First-principles data

| compound | space group | expt. | method | average volume per atom [Å^3/atom] |
|---|---|---|---|---|
| Zn2Au2Pd5 | #12 | - | r²SCAN | 15.1 |
| Pd12WMg3 | #123 | - | r²SCAN | 15.1 |
| MoNbZr | #107 | - | r²SCAN | 18.6 |
| infinite-layer NiNdO2 | - | volume = 12.61 Å³/atom (diffraction) | r2SCAN+U | 12.7 |
| Mo5WV6 | #71 | - | r²SCAN | 14.3 |
| Sr2FeCuSn4 | Amm2 | - | r²SCAN | 25.8 |
| NbKB2O6 | #31 | - | r²SCAN | 13.6 |
| V3RbCs2F12 | #2 | - | r2SCAN+U | 17.1 |
| In6Fe6Y | #71 | - | r²SCAN | 17.6 |
| MoUMg2O6 | #146 | - | r2SCAN+U | 12.0 |
| Ru4TiZr3 | #47 | - | r²SCAN | 16.6 |
| C5H12BrNO | #11 | volume = 10.03 Å³/atom (293 K, diffraction) | r2SCAN+rVV10 | 9.5 |
| Zr8Mn | I4/mmm | - | r²SCAN | 22.5 |
| AgZr2La | #99 | - | r²SCAN | 25.0 |
| AuPd6As | #12 | - | r²SCAN | 15.4 |
| La2MgRu2 | C2/c | - | r²SCAN | 23.3 |